{"formula": "ordered WS1.25Se0.75", "sg": "Cm", "case": "Cm site ordering, fraction of unlike pairs = 25%", "xc": "r²SCAN", "remark": "doubtful: it includes the strain energy of another functional's geometry", "E_rel (reference: Cm ordering, 35% unlike pairs) [meV/atom]": -1.167}
{"formula": "AlIn2N3", "sg": "I-4m2", "xc": "MACE-MPA-0 (machine-learned potential)", "formation energy from the elements [eV/atom]": -0.4}
{"formula": "InBi", "sg": "P4/nmm", "case": "+1.2% uniaxial strain along [001]", "experimental value": "unstrained InBi (P4/nmm): volume 29.88 Å³/atom (diffraction)", "xc": "PBE+D3(BJ)", "atomic volume [Å^3/atom]": 30}
{"formula": "L12 Al3Hf", "xc": "r²SCAN", "atomic volume [Å^3/atom]": 17}
{"formula": "CdI2", "case": "sheet, strained +1% along both in-plane axes", "xc": "LDA", "VBM depth below vacuum [eV]": 6.4}
{"formula": "SeSnTe", "sg": "P3m1", "case": "biaxial ε∥ = +1%, (0001) plane", "xc": "PBE+D3(BJ)", "atomic volume [Å^3/atom]": 27}
{"formula": "AlBi2FeO6", "sg": "R3", "xc": "AM05", "net spin moment [μ_B/atom]": 0.5}
{"formula": "N3NbTa2", "sg": "Pmc21", "xc": "r²SCAN", "electronic density of states near the Fermi level (within about 0.4 eV) [states/eV per atom]": 0.108}